We ran r2SCAN on a (-121) slab of triclinic CdSn3O7 [#2] and found that its E_vac − E_VBM is 7.21 eV.

We ran r2SCAN on a (100) slab of tetragonal K2PdSi5S12 [#140] and found that its surface energy γ is 0.09 J m⁻².

We ran r2SCAN+rVV10 on monoclinic P28S5 [#7] and found that its B_0 is 28 GPa.

We ran r2SCAN on a (001) slab of orthorhombic Ba2Lu2Se5 [#36] and found that its surface energy γ is 0.63 J m⁻².

When a (11-20) slab of kappa-phase Hf9W4S is calculated with r2SCAN, the E_vac − E_F is 3.33 eV.

When monoclinic LaYAl2O6 [#11] is calculated with r2SCAN, the shear elastic modulus is 123 GPa and the Young's modulus E is 306 GPa.

We ran r2SCAN+rVV10 on tetragonal NaY2I2Cl [#139] and found that its shear elastic modulus is 13 GPa and its Young's modulus E is 33 GPa.

When Mg3Mn2Ti5N10 [Cm] is calculated with r2SCAN, the E_f is -1.44 eV/atom.

When monoclinic Cd5In2Sn5O18 [#11] is calculated with r2SCAN, the B_0 is 181 GPa.

We ran a Pourbaix diagram (r2SCAN, with tabulated energies of ions and oxides) on orthorhombic Mg2SeS [#59] (pH: 7) and found that its ΔG_pbx (pH 7, 1.23 V) is 4.23 eV/atom, its fraction of atoms, not counting oxygen and hydrogen, that pass into solution or the gas phase at pH 7 and a potential of 1.23 V is 100 % and its PBR based on oxygen-containing solid products (pH 7, 1.23 V) is 0.0.

When MgBe2F6 [Ibam] is calculated with a hybrid's calculation of manganese's light (HSE06 ΔSCF on r2SCAN+U's structure, scaled to measurement), the emission energy E_em of Mn²⁺ is 2.55 eV.

When trigonal B7AsO12 [#144] is calculated with r2SCAN, the shear elastic modulus is 38 GPa and the Young's modulus E is 88 GPa.

We ran r2SCAN+rVV10 on orthorhombic IrSbP [#61] and found that its calculated density is 10.42 g cm⁻³, its decomposition energy (negative if stable) is -8 meV/atom and its cohesive energy E_c is 5.26 eV/atom.

We ran r2SCAN+rVV10 on rhombohedral LiNdSe2 [#166] and found that its calculated density is 5.24 g cm⁻³ and its decomposition energy (negative if stable) is 9 meV/atom.

We ran r2SCAN on a (103) slab of orthorhombic MgCuZn [#74] and found that its E_vac − E_F is 4.08 eV.

When NiCu4Sb2 [R-3m] is calculated with r2SCAN, the calculated density is 7.40 g cm⁻³, the cohesive energy E_c is 3.57 eV/atom and the electronic density of states at the Fermi level N(E_F) is 0.438 per eV per atom.

When a (20-21) slab of hexagonal PaGa3 [#194] is calculated with r2SCAN, the E_vac − E_F is 4.07 eV.

We ran rev-vdW-DF2 on Cs2La2S3 [R-3m] and found that its calculated density is 4.20 g cm⁻³, its decomposition energy (negative if stable) is 46 meV/atom and its electronic density of states at the Fermi level N(E_F) is 0.51 per eV per atom.

We ran r2SCAN on tetragonal VSb2 [#140] and found that its calculated density is 7.93 g cm⁻³, its decomposition energy (negative if stable) is 119 meV/atom, its cohesive energy E_c is 3.30 eV/atom and its electronic density of states at the Fermi level N(E_F) is 0.72 per eV per atom.

When orthorhombic CsCuHfSe3 [#63] (elements: metals) is calculated with r2SCAN, the formation energy of the most stable exchange antisite pair is 1.98 eV.

We ran RPBE on Nb3Si5As [C2] (remark: −0.03 eV and −0.08 eV on other faces) and found that its H adsorption energy (RPBE) is -0.30 eV.

When rhombohedral Rb2HI [#166] is calculated with derived from HSE06, and from the study of self-trapping (r2SCAN+rVV10, with the carrier's self-interaction removed), with any spin-orbit correction, the computed band gap (including any spin-orbit correction) minus the self-trapped hole level depth is 0.61 eV.

We ran r2SCAN on the (11-20) surface of Th2SiC [P63/mmc] and found that its surface energy γ is 0.40 J m⁻².

When a (20-21) slab of trigonal GaRe2O6 [#162] is calculated with r2SCAN, the surface energy γ is 0.85 J m⁻².